rVV10 predicts that C1 Nb1 Ta1 Te2 (C2/m) has an average volume per atom of 20.7 Å^3/atom.
LDA predicts that Ca2 O1 Sn1 Sr1 (P4/mmm) (remark: without LO-TO splitting) has a highest-frequency Γ mode without LO–TO splitting of 346 cm^-1.
r2SCAN gives Cu2GaBS4 (I-4) (+3% uniaxial strain along [100]) an average volume per atom of 16.4 Å^3/atom.
HSE06 predicts that Br2 Cl2 Cs2 Zn1 (I4/mmm) has an elastic stiffness c33 of 25.67 GPa, an elastic stiffness c44 of 3.12 GPa, a ν (Hill average) of 0.308, a longitudinal wave speed cL in a polycrystal of 2.413 km s⁻¹, a polycrystalline shear wave velocity of 1.270 km s⁻¹ and a Debye temperature from elastic constants of 130.5 K.
HISS predicts that Ba4 O10 Zr3 (I4/mmm) has a calculated lowest direct bandgap of 5.777 eV, a Hill-averaged shear modulus GH of 83.18 GPa, a VRH Young's modulus of 210.1 GPa, an elastic stiffness c11 of 293.5 GPa, an elastic stiffness c12 of 77.07 GPa and an elastic stiffness c13 of 81.86 GPa.
MS2 predicts that Cu2 Ni1 Sn2 (P-6m2) (remark: doubtful: it includes the strain energy of another functional's geometry) has a heat of formation of -0.16 eV/atom.
PET-OMat-S (machine-learned potential) predicts that zircon-type LaVO4 has an average volume per atom of 15.6 Å^3/atom. Experiment gives LaVO4 (P21/c) a volume of 13.91 Å³/atom (diffraction).
vdW-DF2 predicts that Al1 F6 Sb1 (R-3) has an electron band mass of 1.01 m0.
HSE06+BSE predicts that Mo1 O3 (P63) (under biaxial strain of +1.2% in the (10-10) plane) has a lowest direct exciton binding energy of 0.689 eV, a lowest dipole-allowed exciton energy of 3.355 eV and a BSE refractive index at 589 nm of 2.585. As measured, unstrained Mo1 O3 (Pnma) has a refractive index of 2.3.
PBEsol predicts that Al1 Cu1 (Pm-3m) (under biaxial strain of +0.8% in the (001) plane) (remark: doubtful: the k-mesh, or the interpolation on it, may be too coarse) has an energy difference ΔE with respect to the unstrained lattice of -1.614 meV/atom and an average in-plane stress (tensile positive) of -2.372 GPa.
HSE06 predicts that Co1 Pt3 (C2/m) (under biaxial strain of +3.6% in the (001) plane) (remark: without LO-TO splitting) has a highest-frequency Γ mode without LO–TO splitting of 204 cm^-1.
r2SCAN gives Hf2 N3 Y1 (P-3m1) (ε_[0001] = -2%, uniaxial) an average volume per atom of 12.3 Å^3/atom.
optB88-vdW gives I1 Se1 Y1 (Pmmn) (under biaxial strain of -1% in the (001) plane) an energy difference ΔE with respect to the unstrained lattice of 1.792 meV/atom and an average in-plane stress (tensile positive) of -0.822 GPa.
r2SCAN predicts that Cu1 Ti3 (Fm-3m) (in the Ti3Ir lattice) (remark: doubtful: the cells may be in different spin or electronic states, so their differences needn't come from the stated change) has a mean distance to the closest neighbouring atom of 2.712 angstrom and an average distance from the Cu site to its 8 nearest neighbors of 2.712 angstrom.
r2SCAN+rVV10 predicts that Ge2 S1 Se2 Te1 (P3m1) has a lowest optical-branch frequency at the BZ center (negative for an imaginary mode) of 21.58 cm^-1.
r2SCAN predicts that B2 C1 Ta2 W1 (Amm2) has a N(E) within ~0.2 eV of EF of 0.515 states/eV per atom, a Drude plasma energy ħω_p averaged over directions of 4.036 eV and a (ρλ)_avg over directions of 12.48 10⁻¹⁶ Ω m².
MACE-MPA-0 (machine-learned potential) predicts that Te1 Ti2 (P63/mmc) has an average volume per atom of 20.5 Å^3/atom.
r2SCAN+SOC gives C1 Ga1 Hf1 Ta1 (P-3m1) a N(E) within ~0.2 eV of EF of 0.287 states/eV per atom.
PBEsol gives Cu2 Ge1 Se3 Te1 Zn1 (Cm) a lowest optical-branch frequency at the BZ center (negative for an imaginary mode) of 56.48 cm^-1.
HISS predicts that Ag1 Pd2 Sb1 (Fm-3m) has a K0 of 135 GPa.
LDA predicts that CoNiGe4 (R-3m) has a N(E) within ~0.2 eV of EF of 0.318 states/eV per atom.
PBEsol predicts that Ba1 N2 (C2/c) (in the RaN2 lattice) (remark: without LO-TO splitting) has a highest-frequency Γ mode without LO–TO splitting of 1585 cm^-1.
PBEsol gives Cd1 O6 Sn2 Sr1 (R3) a static dielectric constant of 11.8.
PBEsol gives Rb2CaCl2I2 (I4/mmm) (-1% biaxial strain in the (001) plane) an energy difference ΔE with respect to the unstrained lattice of 1.197 meV/atom and an average in-plane stress (tensile positive) of -0.532 GPa.